DFT results

| Formula | Space group | System | Functional | Remark | Result | experiment |
|---|---|---|---|---|---|---|
| MgCd2S2Se | No. 44 | under 2 GPa | PBEsol | - | calculated smallest direct gap 1.450 eV | - |
| Li3AgCl4 | No. 121 | - | HSE06 | - | calculated smallest direct gap 5.186 eV | - |
| NaGeP | No. 160 | - | PBE0 | - | calculated band gap 1.78 eV | - |
| Pt2AuCu5 | No. 139 | - | PBEsol | without LO-TO splitting | highest zone-center phonon 246 cm-1 | - |
| Hf2RuTiO8 | No. 65 | - | N12 | - | formation energy -2.65 eV/atom | - |
| InCu2PSe4 | No. 121 | - | PET-MAD-S 1.6+D3(BJ) (machine-learned potential) | doubtful: the cell is unstable against strain in DFT | elastic constant C11 70.87 GPa; elastic constant C12 53.38 GPa; elastic constant C13 54.04 GPa; elastic constant C33 71.21 GPa; elastic constant C44 -37.58 GPa | - |
| Zn3SSe2 | No. 44 | - | r2SCAN | - | lowest optical phonon at the zone centre (negative if imaginary) 71.10 cm⁻¹; mean lattice thermal conductivity at 300 K 17.17 W/(m K); mean lattice thermal conductivity at 300 K with a single isotope of each element 18.03 W/(m K) | - |
| Cs2ZnSn | No. 63 | - | PBEsol | - | hole mass (harmonic mean over directions) 0.644 m_e; shear modulus (Hill average) 4.78 GPa; Young's modulus (Hill average) 12.71 GPa; highest zone-centre vibration of the computed cell 233.1 cm⁻¹; Poisson's ratio (Hill average) 0.328; longitudinal speed of sound in a polycrystal 2.044 km/s | - |
| SrLa2HfO6 | No. 148 | - | PBEsol | - | formation energy -3.36 eV/atom | - |
| ordered Sn0.125Ge0.125Si0.75 | No. 25 | - | PBE0 | - | calculated band gap 1.47 eV | - |
| ZrTi2Ni3Si3 | No. 156 | under biaxial strain of +3% in the (0001) plane, other dimensions fixed | PBEsol | - | lowest optical phonon at the zone centre (negative if imaginary) 111.9 cm⁻¹ | - |
| TiAuIn | No. 216 | under biaxial strain of +3% in the (001) plane, other dimensions fixed | r2SCAN0 | - | calculated smallest direct gap 1.744 eV | - |
| ScRhCoCd | Imm2 | - | r2SCAN | - | density of states within about 0.4 eV of the Fermi level 0.741 states/eV per atom; spin polarisation near the Fermi level -44.44 %; largest spin moment on one atom 1.496 μB | - |
| Ba2N | No. 129 | - | r2SCAN | - | volume 45.3 Å³/atom | Ba2N (R-3m): volume 35.03 Å³/atom (293 K, diffraction) |
| RuAl | No. 123 | - | r2SCAN | - | volume 13.3 Å³/atom | RuAl (Pm-3m): volume 13.39 Å³/atom (diffraction) |
| CaLaRu2Sn2 | P4mm | +3% biaxial strain in the (001) plane | mBEEF | - | density of states within about 0.2 eV of the Fermi level 0.548 states/eV per atom; energy relative to the unstrained cell 22.26 meV/atom; mean in-plane stress, positive in tension 5.051 GPa | - |
| Cs2Au6Se3S | No. 8 | - | r2SCAN | - | formation energy -0.55 eV/atom | - |
| Hf3VN4 | No. 25 | - | rev-vdW-DF2 | - | calculated band gap 0.00 eV | - |
| PbMg4Te3Se2 | C2/m | - | SOGGA | doubtful | electron effective mass 0.37 m_e | - |
| AlB4N4P | No. 160 | +3.6% shear deformation between [11-20] and [1-100] | HISS | - | energy relative to the unstrained cell 6.755 meV/atom; shear stress 7.690 GPa | - |
| Ca4NiPt3Ga2 | No. 8 | - | PET-OMat-S (machine-learned potential) | - | bulk modulus 75 GPa | - |
| MgZnGeS4 | No. 82 | [110] axis strained uniaxially by +2.4% | DD-r2SCANH | - | calculated band gap 4.08 eV | - |
| Rb2NaLiZn2Se4 | C222 | - | r2SCAN | doubtful | hole mass (harmonic mean over directions) 1.197 m_e | - |
| La4InAgS8 | No. 216 | - | r2SCAN | - | electron effective mass 0.30 m_e | - |